We ran PBEsol on orthorhombic copper cadmium germanium sulfide (-1.6% uniaxial strain along [001]) and found that its average volume per atom is 19.3 Å^3/atom. Experiment gives unstrained Cu2CdGeS4 (Pmn21) a volume of 19.85 Å³/atom (diffraction).
We ran r2SCAN on Ni2ZnSn4 (R-3m, No. 166) and found that its average volume per atom is 19.4 Å^3/atom.
We ran HISS+SOC on CoAgAl6 (R-3, No. 148) and found that its average volume per atom is 18.2 Å^3/atom.
We ran LDA on CrAu3 (Pm-3m) (+2% biaxial strain in the (001) plane) and found that its average volume per atom is 16.2 Å^3/atom.
When Hf4Pd2AgAu5 (I4mm) (I4mm order with 10% unlike pairs) is calculated with PBEsol, the average volume per atom is 17.5 Å^3/atom.
When YAsTe (Pnma, No. 62) is calculated with PET-OMAD-S (machine-learned potential), the average volume per atom is 24.3 Å^3/atom.
When W3MoS8 (Imm2) (-1% biaxial strain in the (010) plane) is calculated with GFN1-xTB (tight binding) (remark: doubtful: it relaxed to a cell whose proportions differ from the given one's by over 8%), the average volume per atom is 16.9 Å^3/atom.
We ran SCAN+rVV10 on Cs2NaSmCl6 (Fm-3m) and found that its average volume per atom is 30.6 Å^3/atom.